Formula & Symmetry & Case & Functional & Remark & Calculated E$_g$ (direct) [eV] & experiment \\
\hline
CdAs2 & I4122 & - & optPBE-vdW & doubtful: the gap is so narrow that the bands may be crossed or inverted & 0.724 & - \\
orthorhombic ZrF$_4$ (zirconium tetrafluoride) & Fdd2, No. 43 & - & HSE06 & - & 8.495 & - \\
ZnSiPSb & I212121 & on the lattice of ZnSiPAs & HSE06 & - & 0.919 & - \\
monoclinic Al1 B2 In1 N4 & Pm, No. 6 & -1.5% uniaxial strain along [001] & HSE06 & - & 3.634 & - \\
orthorhombic Cs1 I5 Mg1 Rb2 & Immm, No. 71 & - & HSE06 & - & 3.975 & - \\
tetradymite-type Te$_2$Bi$_2$Se & R$\bar{3}$m, No. 166 & - & HSE06+D3 & - & 0.639 & band gap = 0.3 eV (n-type) \\
NaAcPb2Se4 & I4/mmm & - & HSE06 & - & 1.328 & - \\
orthorhombic Ca3 Mg1 O4 & Cmmm, No. 65 & -1.6% uniaxial strain along [001] & BEEF-vdW & - & 4.071 & - \\
Ge2S3Se & Pm & +2% biaxial strain in the (100) plane & HSE06 & - & 1.141 & - \\
monoclinic Ca1 Hg4 Se4 Te2 Zn1 & Cm, No. 8 & at 4 GPa & PBE0 & - & 1.849 & - \\
MgZnGa4O8 & R3m & - & vdW-DF-cx & - & 2.282 & Zn0.5Mg0.5Ga2O4 (alloy, spinel, Fd-3m): band gap = 4.75 eV (single crystal) \\
rhombohedral lanthanum aluminate & R$\bar{3}$c, No. 167 & +0.8% biaxial strain in the (10-10) plane & B3LYP & - & 5.748 & unstrained LaAlO3 (perovskite, R-3c): band gap = 5.6 eV \\
ScGaN2 & Cm & - & HSE06 & - & 3.007 & - \\
CsPdCl3 & C2/m & on the lattice of CsPdBr3 & HSE06 & - & 3.232 & - \\
CaNbNO2 & P4mm & - & SCAN+rVV10 & - & 2.387 & - \\
coesite (silica) & - & -1.2% biaxial strain in the (100) plane & r²SCAN & - & 6.865 & unstrained SiO2 (P42/mnm): optical gap = 8.75 eV (single crystal, 290 K, optical absorption threshold) \\